Simulation summary

Within r2SCAN, Al3Ni2CoSi4 in No. 139 is found to have a V/N of 13.2 Å^3/atom. NaMgHf2B6 in P-3m1 was studied in r2SCAN, where its V/N equals 11.7 Å^3/atom. Within r2SCAN+rVV10, CsMnSe2 in C2/c is found to have a V/N of 32.1 Å^3/atom. CuCsSiS3 in No. 12 was studied in r2SCAN+rVV10, where its V/N equals 26.8 Å^3/atom. Within HSE06+D3, SnCl2 in No. 164 is found to have a V/N of 29.3 Å^3/atom. Experiment gives SnCl2 (Pnma) a volume of 26.49 Å³/atom (diffraction). Within r2SCAN, Ir4ThCsGe4 in No. 99 is found to have a V/N of 22.1 Å^3/atom. InTlSeS in No. 160 was studied in r2SCAN+rVV10, where its V/N equals 25.2 Å^3/atom. Li6Mo2Te3Se4 in C2 was studied in r2SCAN+rVV10, where its V/N equals 20.9 Å^3/atom. face-centered cubic Zr (no spin) was studied in r2SCAN, where its V/N equals 23.3 Å^3/atom. As measured, Zr (Im-3m) has a volume of 23.72 Å³/atom (diffraction). Within r2SCAN, Heusler SnPd2Ho is found to have a V/N of 18.9 Å^3/atom. In experiments on it, the volume is 18.84 Å³/atom (diffraction). BiHg2Pt in No. 64 was studied in r2SCAN, where its V/N equals 25.6 Å^3/atom. Within PBEsol, BaCu in P63/mmc is found to have a V/N of 33.5 Å^3/atom. Within HSE06, Sn16Ti8O47S in No. 38 is found to have a V/N of 11.6 Å^3/atom. Within PBEsol, Fe2GeO5 in No. 62 is found to have a V/N of 12.2 Å^3/atom. WLa2O6 in No. 70 was studied in r2SCAN, where its V/N equals 14.3 Å^3/atom. In the lab, WLa2O6 (Pmn21) shows a volume of 15.04 Å³/atom (298 K, diffraction). GdBaO2F in No. 74 was studied in r2SCAN, where its V/N equals 17.5 Å^3/atom. Within r2SCAN, Hg2Ag2SiSeS4 in No. 4 is found to have a V/N of 23.6 Å^3/atom. Sn4InTe2 in No. 166 (no spin) was studied in r2SCAN, where its V/N equals 35.6 Å^3/atom. Within r2SCAN, Ca2SrGeS4 in No. 14 is found to have a V/N of 24.3 Å^3/atom. AlCdLiF6 in No. 182 was studied in r2SCAN+rVV10, where its V/N equals 11.2 Å^3/atom. Within r2SCAN, Sr4Te3 in No. 166 is found to have a V/N of 41.8 Å^3/atom. Tl2Cu2Nb3 in No. 123 was studied in r2SCAN+U, where its V/N equals 19.3 Å^3/atom. LiZn2BS4 in Pnma was studied in HSE06, where its V/N equals 17.9 Å^3/atom. ZnZr2N in No. 12 was studied in LDA, where its V/N equals 15.4 Å^3/atom.